DFT results

- Ge3Si (C2/m), +1.6% equibiaxial strain in (100), other strain components zero: PBEsol (remark: without LO-TO splitting) highest zone-center phonon 430 cm⁻¹
- Pt2Pd2GeSi (Cm): PET-MAD-S 1.6 (machine-learned potential) (remark: doubtful; without LO-TO splitting) highest zone-center phonon 351 cm⁻¹
- zinc-blende SiGe: PBE (remark: without LO-TO splitting) highest zone-center phonon 400 cm⁻¹; vs experiment: Si0.5Ge0.5 (diamond-type random alloy, Fd-3m): highest zone-centre phonon 490 cm⁻¹ (film, 300 K, Raman scattering)
- hafnium tin oxide HfSn5O6 (P-6): PET-OMat-S (machine-learned potential) (remark: without LO-TO splitting) highest zone-center phonon 617 cm⁻¹
- YIr2Si2 (I4/mmm), at 9 GPa: r2SCAN (remark: without LO-TO splitting) highest zone-center phonon 534 cm⁻¹
- BaN2 (I4/mmm): PET-OMAD-S (machine-learned potential) (remark: without LO-TO splitting) highest zone-center phonon 1581 cm⁻¹
- PbHgSeTe (P3m1): PBEsol (remark: without LO-TO splitting) highest zone-center phonon 145 cm⁻¹
- hcp Re (P63/mmc), +3% equibiaxial strain in (11-20), other strain components zero: PBE (remark: without LO-TO splitting) highest zone-center phonon 104 cm⁻¹
- rock-salt InN (Fm-3m): LAK (remark: without LO-TO splitting) highest zone-center phonon 254 cm⁻¹; vs experiment: InN (F-43m): highest zone-centre phonon 457 cm⁻¹ (film, Raman scattering)
- GeSi7 (Cmm2), pressurized to 1.5 GPa: PET-OMAD-S (machine-learned potential) (remark: without LO-TO splitting) highest zone-center phonon 518 cm⁻¹
- TiSi (Cmmm), +0.5% biaxial strain in the (010) plane: PBE (remark: without LO-TO splitting) highest zone-center phonon 347 cm⁻¹
- B4 MgSe: MACE-MPA-0 (machine-learned potential) (remark: without LO-TO splitting) highest zone-center phonon 262 cm⁻¹